Within WC, BaRu2Sb2S (P4/mmm) is found to have an average DOS within approximately ±0.2 eV of the Fermi level of 0.894 states/eV per atom, a degree of spin polarisation around EF of -4.59 % and a largest single-site spin moment (m_max) of 0.513 μB.
CuInSn2O6 (R3) was studied in LDA+U, where its theoretical Eg equals 0.00 eV.
tricobalt tellurate (Co3TeO6) (R3) was studied in DFT (PBEsol) (remark: not the ground state), where its formation enthalpy equals -0.80 eV per atom.
Within DFT (PBE), LaLuO3 (Pnma) (+3% uniaxial strain along [010], other dimensions held) is found to have a strain energy Es of 7.334 meV/atom and a stress along the uniaxial loading direction (positive for tension) of 5.403 GPa.
Within DFT (PBE), B2 nickel monoaluminide (Pm-3m) ((001) in-plane biaxial strain of +0.75%) is found to have an average DOS within approximately ±0.2 eV of the Fermi level of 0.419 states/eV per atom and a mean magnitude of the group velocity on the Fermi surface of 7.276 10⁵ m/s.
baddeleyite-type NbNO (P21/c) (+3% biaxial strain in the (001) plane) was studied in DFT (PBEsol) (remark: doubtful), where its electron band mass equals 1.27 m_e.
SnHfSi2O8 (P2/m) (Pm site ordering, fraction of unlike pairs = 67%) was studied in DFT (r2SCAN) (remark: doubtful: a label or description may not fit the structure that was computed), where its energy relative to the Pm ordering with 22% unlike pairs equals -2.204 meV/atom.
Within PBE0@PBE, Zr3Si3N8 (R3) (-0.5% uniaxial strain along [0001]) is found to have a theoretical lowest direct band-gap energy E_dir of 4.473 eV.
ordered Cd0.2Hg0.4Zn0.4S (Imm2) ((010) in-plane biaxial strain of -1.5%) was studied in DFT (PBE), where its V/N equals 23.4 Å3/atom.
InB5N6 (P-6m2) was studied in LAK (remark: doubtful), where its average DOS within approximately ±0.4 eV of the Fermi level equals 0.076 states/eV per atom.
Within SevenNet-0+D3(BJ) (machine-learned potential), ordered In0.5Ga0.5S (R3m) is found to have a formation enthalpy of -0.64 eV per atom.
Pd3Au3Sn2 (Pmm2) was studied in DFT (PBE), where its average DOS within approximately ±0.2 eV of the Fermi level equals 0.444 states/eV per atom.
Within DFT (PBE), titanium orthosilicate (TiSiO4) (F-43m) (shear strain of +2.4% between the [110] and [001] directions) (remark: doubtful) is found to have a reciprocal of the direction-averaged inverse hole effective mass of 1.680 m_e.
gadolinium scandate (GdScO3) (P3m1) was studied in MACE-MPA-0+D3(BJ) (machine-learned potential) (remark: without LO-TO splitting), where its highest-frequency Γ mode without LO–TO splitting equals 541 1/cm. When GdScO3 (Pnma) is measured, the highest zone-centre phonon is 669 cm⁻¹ (single crystal, polarized Raman scattering at room temperature).
WMo2Al (Ama2) ([001] axis strained uniaxially by -2.4%) was studied in DFT (r2SCAN), where its V/N equals 15.1 Å3/atom.
Within PET-OMat-S (machine-learned potential), InBP2 (P3m1) is found to have a bulk modulus B0 of 80 GPa.